Calculated properties

CsCl-type CoFe
functional: GGA-PBEsol
volume: 11 Å³ per atom
measured: volume 11.66 Å³/atom (diffraction)

B2BrI5 in Pm, at 8 GPa
functional: r2SCAN+D3(BJ)
calculated smallest direct gap: 2.049 eV

Cd2ZnSeTe2 in I-4m2
functional: r²SCAN
lowest optical phonon at the zone centre (negative if imaginary): 40.57 cm⁻¹

CuZr₂ in C2/m, at p = 2.5 GPa
functional: PET-MAD-S 1.6 (machine-learned potential)
volume: 19 Å³ per atom
measured: CuZr2 (I4/mmm) at ambient pressure: volume 19.33 Å³/atom (diffraction)

Mg3IrNi2In3 in P-62m
functional: r2SCAN+rVV10
formation energy: -0.2 eV per atom

CsAgSeF₆ in P312
functional: PBEsol+D3(BJ)
formation energy: -1.8 eV per atom

KAl₂NbO₆ in C2/m
functional: DFT-LDA
remark: doubtful
electron effective mass: 1.80 electron masses

SnPb₅C₂ in I4̄
functional: HSE
volume: 27 Å³ per atom